ZrW3Ge2 in I4mm by hybrid DFT (HSE06) (remark: doubtful: it includes the strain energy of another functional's geometry) → E_form 0.0 eV atom⁻¹
Nb1 W1 in Cmmm, no. 65 by RPA@r²SCAN → E_form 0.0 eV atom⁻¹
Br1 Cl1 O2 Y2 in P4mm, no. 99 by SOGGA → E_form -3.1 eV atom⁻¹
Au1 Cu1 Ga2 Se2 Te2 in C2, no. 5 by hybrid DFT (HSE06) → E_form -0.4 eV atom⁻¹
TaMo4W in Amm2 by PET-OMat-S (machine-learned potential) → E_form -0.1 eV atom⁻¹
Mg2 Zn1 in I4/mcm, no. 140 by hybrid DFT (HSE06) → E_form -0.1 eV atom⁻¹
Ba4 H4 S1 Se1 in Cmmm, no. 65 by DFT (r2SCAN) → E_form -1.3 eV atom⁻¹
In1 Lu2 O1 Zr1 in P4/mmm, no. 123 by hybrid DFT (HSE06) (remark: doubtful: it includes the strain energy of another functional's geometry) → E_form -1.3 eV atom⁻¹
Bi1 Br4 Hg1 Sn1 Tl1 in Cm, no. 8 by SG4 (remark: doubtful: it relaxed to a cell whose proportions differ from the given one's by over 8%) → E_form -0.6 eV atom⁻¹
Cd2HgS2Te in I-4m2 by r²SCAN+rVV10 → E_form -0.5 eV atom⁻¹
Al2 Mg1 O6 Ti1 in R3, no. 146 by hybrid DFT (HSE06) → E_form -3.1 eV atom⁻¹
Ag1 Cd2 Cu1 Ga2 Se6 in P1, no. 1 by DFT-PBEsol → E_form -0.5 eV atom⁻¹
Ga1 In1 Na2 Te4 in I-4, no. 82 by r²SCAN+D3(BJ) (remark: doubtful: it includes the strain energy of another functional's geometry) → E_form -0.7 eV atom⁻¹
YFeSi in P4/nmm by DFT (LDA) (remark: doubtful: it includes the strain energy of another functional's geometry) → E_form -0.7 eV atom⁻¹
Se1 Zr1 in Cmcm, no. 63 by rev-vdW-DF2 → E_form -1.4 eV atom⁻¹
Ag1 F4 La1 in P4/mmm, no. 123 by DFT (r2SCAN) → E_form -3.4 eV atom⁻¹
Ti2Ga in Cmcm by DFT-PBEsol → E_form -0.4 eV atom⁻¹; vs measured: Ti2Ga (P63/mmc): formation enthalpy -117 kJ/mol, or -0.4042 eV/atom (powder, 298 K, direct synthesis calorimetry)
As1 Au1 Ba1 Sr1 in F-43m, no. 216 by PBEsol+D3(BJ) → E_form -1.0 eV atom⁻¹
As2 Ba1 Ge2 Rh4 Sr1 in Amm2, no. 38 by DFT-PBEsol → E_form -0.8 eV atom⁻¹
Al1 Zr5 in Cmmm, no. 65 by DFT-PBEsol → E_form -0.2 eV atom⁻¹
Au1 Ba1 F1 Se1 in P4/nmm, no. 129 by DFT-PBEsol → E_form -1.9 eV atom⁻¹
VCrIr3Ni3 in P-6m2 by optB88-vdW (remark: doubtful: it includes the strain energy of another functional's geometry) → E_form -0.2 eV atom⁻¹
Cu1 Ge3 Sr1 in I4mm, no. 107 by DFT (r2SCAN) → E_form -0.3 eV atom⁻¹
Ir1 Mg4 Rh3 in R-3m, no. 166 by DFT-PBEsol → E_form -0.3 eV atom⁻¹
ScTaP2 in R-3m by PET-OMAD-S (machine-learned potential) → E_form -1.1 eV atom⁻¹
AlGaPBi in Cc by hybrid DFT (HSE06) → E_form -0.3 eV atom⁻¹
Be1 Cd4 Mg1 Se2 Te4 in C2, no. 5 by DFT-PBEsol → E_form -0.5 eV atom⁻¹
Cl5 Na2 Sc1 in P4/mmm, no. 123 by SCAN+rVV10 → E_form -2.1 eV atom⁻¹
ZnZr3 in P63/mmc by SG4 → E_form -0.1 eV atom⁻¹
Hf2 S2 Se4 Zr1 in P-3m1, no. 164 by rVV10 → E_form -1.4 eV atom⁻¹
Ge1 Si1 Sn2 in I2_12_12_1, no. 24 by PET-OMAD-S (machine-learned potential) → E_form 0.1 eV atom⁻¹
Cs1 F6 Ge2 K1 in Pm, no. 6 by SevenNet-l3i5+D3(BJ) (machine-learned potential) → E_form -2.6 eV atom⁻¹